{"compound": "TiTaPd6", "space_group": "P63/mmc", "method": "r2SCAN", "ΔE_f [eV per atom]": -0.55}
{"compound": "VCo2Bi", "space_group": "I4/mmm", "method": "r2SCAN", "ΔE_f [eV per atom]": 0.17}
{"compound": "Zr2Ir4ZnAl", "space_group": "I4/mmm", "method": "r2SCAN", "ΔE_f [eV per atom]": -0.84}
{"compound": "BeAl2O4", "space_group": "Fd-3m", "expt.": "BeAl2O4 (Pnma): formation enthalpy -2301 kJ/mol (298 K, Kubaschewski's thermochemical tables)", "method": "LDA", "ΔE_f [eV per atom]": -3.29}